{"formula": "S4TeZr", "sg": "P2/m", "case": "two-dimensional (2D) nanosheet, thickness of 3 layers", "xc": "LDA", "cleavage energy [J/m^2]": 0.3}
{"formula": "Si3TiWZr3", "sg": "P-6c2", "case": "neutral native Zr interstitial (Zr_{i}), 32-atom supercell, elemental reference states", "xc": "revTPSS", "remark": "doubtful: it includes the strain energy of another functional's geometry", "defect formation enthalpy ΔH_f [eV]": 3.6}
{"formula": "CuNO3", "sg": "R-3c", "case": "substitutional Cd impurity at the Cu site (Cd_{Cu}), sublattice concentration 1/8", "xc": "HSE06", "remark": "doubtful: it includes the strain energy of another functional's geometry", "substitution energy [eV]": -0.1}
{"formula": "ordered Ta0.2Nb0.8Ru", "sg": "P4/m", "case": "(101) facet, t_film = 11.2 Å", "xc": "r²SCAN", "near-Fermi-level density of states (DOS, window half-width ≈ 0.2 eV) [states/eV per atom]": 0.748}
{"formula": "AlHfIr2Sr", "sg": "I-4m2", "case": "(100) facet, t_film = 8.5 Å", "xc": "HSE06", "theoretical VBM–CBM gap [eV]": 0.0}
{"formula": "OZn", "sg": "Cm", "xc": "PBEsol", "average volume per atom [Å³ per atom]": 12, "expt.": "OZn (P63mc): volume = 11.90 Å³/atom (293 K, diffraction)"}
{"formula": "Cu2InSc2", "sg": "P4/mbm", "case": "(100) facet, t_film = 14.3 Å", "xc": "r2SCAN+D3(BJ)+SOC", "surface energy per unit area [J/m^2]": 1.9}
{"formula": "HKNaP", "sg": "P3m1", "case": "(11-20) facet, t_film = 14.9 Å", "xc": "PBEsol", "surface energy per unit area [J/m^2]": 0.3}
{"formula": "Bi3Ca5O", "sg": "Fmmm", "case": "substitutional Ge impurity at the Bi site (Ge_{Bi}) (9-fold site), sublattice concentration 1/12", "xc": "PBEsol", "cell length a [Å]": 11.41, "lattice parameter b [Å]": 11.84, "c-axis lattice parameter [Å]": 14.54, "mean dopant–neighbour distance over the 9 closest atoms [Å]": 3.173, "volumetric strain based on volume per atom [%]": -1.400}
{"formula": "AuLa3S6", "sg": "P-1", "xc": "HISS+SOC", "remark": "doubtful", "hole conductivity effective mass (directional harmonic mean) [m₀]": 0.802}
{"formula": "GaLa6Sn2", "sg": "P-62m", "case": "(10-10) facet, t_film = 7.1 Å", "xc": "r²SCAN", "work function [eV]": 2.7}
{"formula": "PdCuZnAl", "sg": "P4mm", "case": "neutral Zn vacancy, 32-atom cell", "xc": "HSE06", "near-Fermi-level density of states (DOS, window half-width ≈ 0.4 eV) [states/eV per atom]": 0.236}
{"formula": "AgGa6La", "sg": "P4/mmm", "xc": "PBEsol", "near-Fermi-level density of states (DOS, window half-width ≈ 0.4 eV) [states/eV per atom]": 0.269}
{"formula": "Pt3V", "sg": "Pm-3m", "case": "substitutional Sc impurity at the Pt site (Sc_{Pt}), sublattice concentration 1/24", "xc": "PBEsol", "substitution energy [eV]": -1.0}
{"formula": "Ga3Ni2Ru", "sg": "P4/mmm", "xc": "HSE06", "near-Fermi-level density of states (DOS, window half-width ≈ 0.4 eV) [states/eV per atom]": 0.267}
{"formula": "As2Cd", "sg": "P21/c", "case": "(001) facet, t_film = 12.3 Å", "xc": "HSEsol", "theoretical VBM–CBM gap [eV]": 0.6, "expt.": "bulk As2Cd (tetragonal, I4122): band gap = 1.0 eV"}